Simulation summary

## BaZnF₄ [Cmc2₁, #36]
r2SCAN results
remark: without LO-TO splitting
highest Γ-point phonon frequency: 485 1/cm

## c-BAs
r2SCAN results
remark: without LO-TO splitting
highest Γ-point phonon frequency: 698 1/cm
experimental value: highest zone-centre phonon = 698 cm⁻¹ (zinc blende, single crystal, 294 K, Raman spectroscopy)